* Se1 Te1 W1, 2D sheet: r²SCAN (remark: doubtful) electron affinity (EA) 3.90 eV
* A15 Ta₃Sb: LDA average volume per atom 17.7 Å^3/atom; vs experimental value: volume 18.24 Å³/atom (diffraction)
* C15 ZrFe₂: GGA-PBE (remark: doubtful: it includes the strain energy of another functional's geometry) formation energy -0.25 eV per atom; vs experimental value: formation enthalpy -75 kJ/mol (298.15 K, value recommended from a review of earlier thermodynamic measurements)
* Ga1 Se1, 2D sheet: PBE+D3(BJ) electron affinity (EA) 3.80 eV